cubic Al<sub>4</sub>ZnMgO<sub>8</sub> (space group F-43m) by rigid-ion Morse (force field) -> arithmetic mean of the Voigt and Reuss shear moduli 83.64 GPa, E<sub>Hill</sub> 222.6 GPa, maximum phonon frequency at Γ (simulation cell) 951.4 1/cm, alloy formation enthalpy from the Fd-3m parent compounds MgAl<sub>2</sub>O<sub>4</sub> and ZnAl<sub>2</sub>O<sub>4</sub> 0.031 meV/atom, ν<sub>H</sub> 0.331, polycrystalline P-wave velocity 8.946 km/s
orthorhombic AlBa<sub>2</sub>As (space group Amm2) by PBE -> volume per atom 34.3 Å3/atom
(10-10)-oriented cinnabar HgTe surface (space group P3<sub>1</sub>21), 10.4 Å thick layer by HSE06@PBE -> calculated direct gap E<sub>g</sub>,dir 0.930 eV; vs experiment: bulk HgTe (F-43m): band gap 0 eV (a semimetal, at an unstated temperature)
Al (space group Fm-3m), (110) surface, 8.5 Å film by LDA (remark: doubtful) -> DOS near E<sub>F</sub> (about ±0.2 eV) 0.538 states/eV per atom
MoGe2, (001) film, about 12 Å thick by PBEsol+SOC -> DOS near E<sub>F</sub> (about ±0.2 eV) 0.674 states/eV per atom
B2PN (space group P-4m2) by SevenNet-l3i5 (machine-learned potential) -> volume per atom 8.2 Å3/atom
(11-20)-oriented trigonal Cd<sub>2</sub>SeTe surface (space group P3m1), 6.8 Å thick layer by PBE -> valence band maximum below the vacuum level 5.61 eV
(100)-oriented tetragonal CuNiCo<sub>2</sub> surface (space group I4/mmm), 6.9 Å thick layer by PBE -> DOS near E<sub>F</sub> (about ±0.2 eV) 1.302 states/eV per atom, spin polarization near the Fermi level -72.28 %, maximum atom-resolved spin moment 1.831 μB